Formula & Space group & Case & Theory & Atomic volume [Å³ per atom] & experiment \\
\hline
hafnon (hafnium silicate) & - & - & optB88-vdW & 10.9 & volume = 10.73 Å³/atom (diffraction) \\
GaSb3SeTe5 & Pm & - & HSE06+D3(BJ) & 28.4 & - \\
InAl3N4 & P3m1 & at 8 GPa & GGA-PBEsol & 11.2 & - \\
ordered GaAs$_{0.2}$Sb$_{0.8}$ & R3m & - & LDA & 26.7 & - \\
cubic Laves phase Cr$_{2}$Ta & - & -1% strain applied along the [111] axis & HSE & 13.4 & unstrained Cr2Ta (P63/mmc): volume = 14.11 Å³/atom (diffraction) \\
niobium diarsenide (NbAs$_{2}$) & C2/m & - & GGA-PBEsol & 17.7 & volume = 18.01 Å³/atom (295 K, diffraction) \\
YNb2Ni2 & I4/mmm & - & GGA-PBEsol & 17.4 & - \\
InCu$_{2}$ & Fd-3m & - & r2SCAN+SOC & 14.6 & - \\
Al$_{2}$InP$_{3}$ & I-4m2 & at 4 GPa & r²SCAN & 21.1 & - \\
Sr2MnO3 & Immm & +0.5% uniaxial strain along [010] & r²SCAN & 14.8 & - \\
W$_{2}$Si & I4/mcm & - & HSE & 14.3 & - \\
ordered In$_{0.25}$Al$_{0.75}$P & P-4m2 & at 1 GPa & SCAN+rVV10 & 21.3 & - \\